Simulation summary

We ran GGA-PBEsol on ZnO (F-43m) (+2.4% uniaxial strain along [001], other dimensions held) and found that its computed direct band gap is 0.525 eV. In experiments on unstrained ZnO (zinc blende, F-43m), the band gap is 3.27 eV. When rhombohedral CuSiAsS (R3m) is calculated with HSE, the computed direct band gap is 1.326 eV and the orientationally averaged effective hole mass (harmonic average) is 0.374 m0. We ran HSE on InAl3As2Sb2 (R3m) (+3% biaxial strain in the (0001) plane) and found that its computed direct band gap is 0.942 eV, its total energy per atom referenced to zero strain is 19.18 meV per atom and its mean in-plane normal stress in the tension-positive convention is 3.566 GPa. When cubic InRb3H6 (Fm-3m) (on the lattice of Rb3RhH6) is calculated with DSH, the computed direct band gap is 5.408 eV. When Rb2GeF4Br2 (I4/mmm) (+0.75% biaxial strain in the (100) plane) is calculated with MVS, the computed direct band gap is 5.179 eV. When tetragonal TlBa2O3Br (P4/nmm) is calculated with GW (G0W0 from PBE), the computed direct band gap is 1.985 eV. We ran HSE on KGaSnSeS3 (P1) (on the lattice of KGaGeSeS3) and found that its computed direct band gap is 3.124 eV. We ran EV93 on CdAl2SeTe3 (P1) (-1.5% uniaxial strain along [010]) and found that its computed direct band gap is 2.188 eV. When Rb5AuI4 (I4/mmm) (+0.5% biaxial strain in the (001) plane) is calculated with HSE, the computed direct band gap is 3.526 eV. When chalcopyrite GaAgTe2 (-0.75% uniaxial strain along [110]) is calculated with GLLB-SC, the computed direct band gap is 0.829 eV. When unstrained GaAgTe2 (I-42d) is measured, the band gap is 1.15 eV. When tetragonal ordered Cs0.5Na0.5MgAs (P4mm) is calculated with GGA-PBEsol, the computed direct band gap is 0.848 eV. When orthorhombic TlKS3 (Cmc21) is calculated with HSE, the computed direct band gap is 1.819 eV.